DFT results

formula; symmetry; case; method; remark; result; experiment
half-Heusler TiPtGe; F-43m, no. 216; neutral titanium-on-platinum antisite defect (Ti_Pt), 48-atom simulation cell, with respect to the elemental phases; MACE-MPA-0 (machine-learned potential); -; formation enthalpy 3.48 eV; -
L1₂-ordered AgPd3; -; -; GGA-PBE; -; bulk modulus 146 GPa; -
rhombohedral GaAsP2Se6; R3, no. 146; 2D sheet, 2-layer-thick film; HSE06@PBE; -; ionisation energy 5.44 eV; -
1T-IrTe2; -; 2D sheet, 2-layer-thick film; PBE+D3(BJ); -; workfunction 4.80 eV; IrTe2 (P-3m1): work function 5.3 eV (single crystal, (001) face, 298 K, photoemission secondary-electron edge)
(100) orthorhombic indium gallium aluminum antimonide InGaAlSb3 surface; Imm2, no. 44; 8.9 Å slab; PBE+D3; doubtful: it includes the strain energy of another functional's geometry; surface energy per unit area 0.58 J/m^2; -
Mg2ZnCd5O8; Pm; -; r²SCAN; -; me* 0.17 m_e; -
tetragonal ordered Sc0.5Al0.5N; P4/mmm, no. 123; -; LDA; -; "calculated largest Eg near the Fermi energy 0.527 eV; calculated occupied-unoccupied gap 0.527 eV"; -
monoclinic gallium aluminum nitride GaAl5N6; Cm, no. 8; neutral aluminum vacancy (V_Al) (site 5 of 5), supercell of 36 atoms; LDA; -; highest spin magnetic moment among all atomic sites 0.407 Bohr magnetons; -
tetragonal lithium iron phosphide LiFeP; P4/nmm, no. 129; -; LDA; -; density of states within about 0.4 eV of the Fermi energy 0.540 states/eV per atom; -
half-Heusler ScPdSb; -; -; GGA-PBE; -; "calculated largest Eg near the Fermi energy 0.277 eV; calculated occupied-unoccupied gap 0.277 eV"; band gap 0.23 eV
GeSiO4; Pmn21; (100) surface, 4.2 Å film; revPBE+D3(BJ); doubtful: it includes the strain energy of another functional's geometry; surface energy per unit area 2.50 J/m^2; -
TiVC2; P4/mmm; (110) surface, 10.5 Å film; GGA-PBEsol; -; density of states within about 0.2 eV of the Fermi energy 0.440 states/eV per atom; -
ReRuB4; P-6m2; neutral Re vacancy, 24-atom cell, from the pure elements; GGA-PBEsol; -; formation enthalpy 6.15 eV; -
(11-20) hexagonal manganese antimonide MnSb surface; P63/mmc, no. 194; 4.0 Å slab; GGA-PBEsol; -; workfunction 4.46 eV; -
monoclinic Ga3Se2S; Cm, no. 8; 2D sheet, 1 monolayer; PET-OMat-S+D3(BJ) (machine-learned potential); -; energy of cleavage 0.29 J/m^2; -
tetragonal indium aluminum gallium arsenide InAlGa2As4; P-42m, no. 111; -; r²SCAN; -; "maximum zone-centre vibrational frequency of the computational cell 352.3 cm⁻¹; energy relative to the composition-weighted average of InGa3As4 and InAl3As4 in their P-43m forms 2.142 meV/atom"; -